Simulation summary

Ti2WAl in P4/mmm by DFT (PBEsol) => K0 154 GPa
ZnTe (zinc telluride) in R3m by r2SCAN+D3(BJ)-ATM => calculated band gap 1.81 eV; vs experiment: ZnTe (phase not stated): band gap 2.25 eV (direct, mainly room-temperature values)
ZnSe (zinc selenide) in P6₃mc, lattice fixed to that of ZnS by DFT (r2SCAN) (remark: without LO-TO splitting) => highest Γ-point phonon frequency 294 1/cm; vs experiment: unstrained ZnSe (zinc blende, F-43m): highest zone-centre phonon 205 cm⁻¹ (powder, 300 K, Raman scattering)
NiAs-type PtSn in P6₃/mmc, (11-20) biaxial strain, ε = +0.8% by DFT (PBEsol) => electronic density of states near the Fermi level (within about 0.2 eV) 0.371 states/eV per atom, ⟨vF⟩ 9.612 10⁵ m/s, ΔE vs. the undeformed cell 1.529 meV/atom, avg. in-plane stress (+ = tension) 1.512 GPa
Ti₄CN₂ in I4/mmm by PET-OMat-S (machine-learned potential) => K0 216 GPa
Ge5SSe2Te2 in I4mm by r2SCAN+SOC => me* 0.19 mₑ
BaAg2TiF8 in P2/m, -0.75% biaxial strain in the (100) plane by r2SCAN+rVV10 => atomic volume 15.1 Å^3/atom
PbC₂N₂S₂ in P-1 by DD-r2SCANH+SOC => calculated minimum direct energy gap 3.997 eV